First-principles data

At the rVV10 level, Pd shows an elastic stiffness constant C44 of 61.24 GPa, an isotropically averaged Drude plasma energy of 6.828 eV, a direction-averaged resistivity scaling figure of merit (ρ_0λ) of 4.502 10⁻¹⁶ Ω m², a polycrystalline Poisson's ratio ν (Hill average) of 0.385, a speed of sound (longitudinal, polycrystalline) of 4.381 km s⁻¹ and a polycrystalline transverse sound velocity of 1.892 km s⁻¹. Measurements on Pd (Fm-3m) find a C44 of 71.6 GPa (fcc), a plasma energy of 5.5 eV, a Poisson's ratio of 0.39 (fcc), a longitudinal speed of sound of 4540 m/s (fcc, 293 K) and a transverse speed of sound of 1900 m/s, or 1.9 km/s (fcc). According to DFT-PBEsol, KO3Cl phase II (space group R3m) has an elastic stiffness constant C44 of 12.93 GPa, a highest phonon frequency at q = 0 for the cell used in the calculation of 921.9 cm^-1, a polycrystalline Poisson's ratio ν (Hill average) of 0.236, a speed of sound (longitudinal, polycrystalline) of 3.526 km s⁻¹, a polycrystalline transverse sound velocity of 2.073 km s⁻¹ and a Θ_D (elastic) of 270.3 K. At the PET-OMAD-S (machine-learned potential) level, tetragonal Cd3ZnS4 (space group P-4m2, tetragonal) shows an elastic stiffness constant C44 of 28.01 GPa, a polycrystalline Poisson's ratio ν (Hill average) of 0.358, a speed of sound (longitudinal, polycrystalline) of 4.368 km s⁻¹, a polycrystalline transverse sound velocity of 2.052 km s⁻¹ and a Θ_D (elastic) of 240.9 K. At the PET-OMAD-S (machine-learned potential) level, matlockite-type BaFCl (space group P4/nmm) (at 3 GPa) shows an elastic stiffness constant C44 of 21.17 GPa, a polycrystalline Poisson's ratio ν (Hill average) of 0.337, a speed of sound (longitudinal, polycrystalline) of 4.253 km s⁻¹, a polycrystalline transverse sound velocity of 2.110 km s⁻¹ and a Θ_D (elastic) of 253.9 K. Experiment gives BaFCl (P4/nmm) at ambient pressure a C44 of 20.4 GPa (sound velocities). According to MACE-MPA-0 (machine-learned potential), tetragonal Ti2CuAl (space group P4/mmm, tetragonal) has an elastic stiffness constant C44 of 89.43 GPa, a polycrystalline Poisson's ratio ν (Hill average) of 0.314, a speed of sound (longitudinal, polycrystalline) of 6.198 km s⁻¹, a polycrystalline transverse sound velocity of 3.227 km s⁻¹ and a Θ_D (elastic) of 432.9 K. At the PET-OMat-S (machine-learned potential) level, Ti3Mo3Al2 (space group R32) shows an elastic stiffness constant C44 of 74.20 GPa, a polycrystalline Poisson's ratio ν (Hill average) of 0.318, a speed of sound (longitudinal, polycrystalline) of 6.032 km s⁻¹, a polycrystalline transverse sound velocity of 3.115 km s⁻¹ and a Θ_D (elastic) of 413.5 K. According to DFT-PBEsol, L12 YPd3 has an elastic stiffness constant C44 of 79.83 GPa, a polycrystalline Poisson's ratio ν (Hill average) of 0.315, a speed of sound (longitudinal, polycrystalline) of 4.751 km s⁻¹, a polycrystalline transverse sound velocity of 2.469 km s⁻¹ and a Θ_D (elastic) of 321.9 K. In experiments on it, the Debye temperature is 312 K (polycrystal, calorimetric, low-temperature specific heat). According to DFT (LDA), cubic TaC has an elastic stiffness constant C44 of 185.8 GPa, a polycrystalline Poisson's ratio ν (Hill average) of 0.231, a speed of sound (longitudinal, polycrystalline) of 6.748 km s⁻¹, a polycrystalline transverse sound velocity of 3.991 km s⁻¹ and a Θ_D (elastic) of 595.0 K. As measured, TaC (Fm-3m) has a C44 of 190 GPa (B1, single crystal, neutron data), a Poisson's ratio of 0.24 (298 K) and a Debye temperature of 489 K (calorimetric, computed per mole of metal atoms only, low-temperature specific heat). At the DFT-PBEsol level, rock-salt ScS (space group Fm-3m) (at 2.5 GPa) shows an elastic stiffness constant C44 of 36.50 GPa, a polycrystalline Poisson's ratio ν (Hill average) of 0.277, a speed of sound (longitudinal, polycrystalline) of 7.333 km s⁻¹, a polycrystalline transverse sound velocity of 4.073 km s⁻¹ and a Θ_D (elastic) of 528.8 K. At the DFT-r2SCAN level, B2 RuGa (space group Pm-3m, cubic) shows an elastic stiffness constant C44 of 123.8 GPa, an isotropically averaged Drude plasma energy of 7.584 eV, a direction-averaged resistivity scaling figure of merit (ρ_0λ) of 5.853 10⁻¹⁶ Ω m², a polycrystalline Poisson's ratio ν (Hill average) of 0.300, a speed of sound (longitudinal, polycrystalline) of 5.894 km s⁻¹ and a polycrystalline transverse sound velocity of 3.151 km s⁻¹. At the PET-OMAD-S (machine-learned potential) level, trigonal InBPSb (space group P3m1, trigonal) shows an elastic stiffness constant C44 of 31.75 GPa, a polycrystalline Poisson's ratio ν (Hill average) of 0.258, an empirically estimated Vickers hardness of 6.427 GPa, a speed of sound (longitudinal, polycrystalline) of 4.919 km s⁻¹, a polycrystalline transverse sound velocity of 2.808 km s⁻¹ and a Θ_D (elastic) of 334.6 K. According to MACE-MPA-0 (machine-learned potential), ScAuSn (space group P63/mmc) has an elastic stiffness constant C44 of 47.35 GPa, a polycrystalline Poisson's ratio ν (Hill average) of 0.312, a speed of sound (longitudinal, polycrystalline) of 4.004 km s⁻¹, a polycrystalline transverse sound velocity of 2.092 km s⁻¹ and a Θ_D (elastic) of 253.1 K.